{"formula": "B2NP", "sg": "P-6m2", "case": "P = 1 GPa", "xc": "r2SCAN+D3(BJ)", "reciprocal of the direction-averaged inverse hole effective mass [m0]": 0.115}
{"formula": "PbSi5N8", "sg": "Pm", "xc": "GGA-PBE", "reciprocal of the direction-averaged inverse hole effective mass [m0]": 1.988}
{"formula": "polar orthorhombic HfO2", "sg": "Pca21", "xc": "SCAN", "reciprocal of the direction-averaged inverse hole effective mass [m0]": 1.895}
{"formula": "ZrNBr", "sg": "Pmmn", "xc": "r2SCAN+D3(BJ)", "remark": "doubtful", "reciprocal of the direction-averaged inverse hole effective mass [m0]": 0.752}
{"formula": "CsLuTi2O6", "sg": "Amm2", "xc": "GGA-PBE", "reciprocal of the direction-averaged inverse hole effective mass [m0]": 1.868}
{"formula": "cinnabar (HgS)", "sg": "P3221", "case": "-3% biaxial strain in the (0001) plane, other dimensions held", "xc": "r²SCAN", "reciprocal of the direction-averaged inverse hole effective mass [m0]": 1.339}
{"formula": "PtS6TiZr", "case": "2D sheet, lattice parameters set to HfZrTiS6 values", "xc": "GGA-PBEsol", "reciprocal of the direction-averaged inverse hole effective mass [m0]": 0.461}
{"formula": "NiBr2", "sg": "R-3m", "expt.": "ordered moment 2 μB (for Ni)", "xc": "rev-vdW-DF2", "reciprocal of the direction-averaged inverse hole effective mass [m0]": 0.946, "highest spin moment of any atom [μB]": 1.346}
{"formula": "PbCd3S4", "sg": "R3m", "xc": "r²SCAN", "remark": "doubtful", "reciprocal of the direction-averaged inverse hole effective mass [m0]": 1.216}
{"formula": "Zr2N2O", "sg": "I4/mmm", "xc": "r²SCAN", "remark": "doubtful", "reciprocal of the direction-averaged inverse hole effective mass [m0]": 0.670}
{"formula": "CdMgO3Zn", "sg": "P21", "case": "(001)-plane biaxial strain: -1.5%", "xc": "vdW-DF-C09", "reciprocal of the direction-averaged inverse hole effective mass [m0]": 0.713}
{"formula": "LuGa2AlO6", "sg": "Cm", "xc": "GGA-PBEsol", "remark": "doubtful", "reciprocal of the direction-averaged inverse hole effective mass [m0]": 2.774}
{"formula": "InSeTeTl", "sg": "Ima2", "case": "(010)-plane biaxial strain: -2%", "xc": "GGA-PBE", "reciprocal of the direction-averaged inverse hole effective mass [m0]": 0.331, "strain energy [meV atom⁻¹]": 3.714, "average in-plane stress (tensile positive) [GPa]": -0.938}
{"formula": "MgO", "sg": "Fm-3m", "expt.": "melting point 2800 °C, or 3073 K (approximate)", "xc": "r²SCAN", "reciprocal of the direction-averaged inverse hole effective mass [m0]": 0.895, "m.p. [K]": 3095}
{"formula": "AlLaS3", "sg": "I-4m2", "xc": "r²SCAN", "remark": "doubtful", "reciprocal of the direction-averaged inverse hole effective mass [m0]": 1.361}
{"formula": "AlNbO8Si2", "sg": "I-4m2", "xc": "RPBE", "reciprocal of the direction-averaged inverse hole effective mass [m0]": 1.934}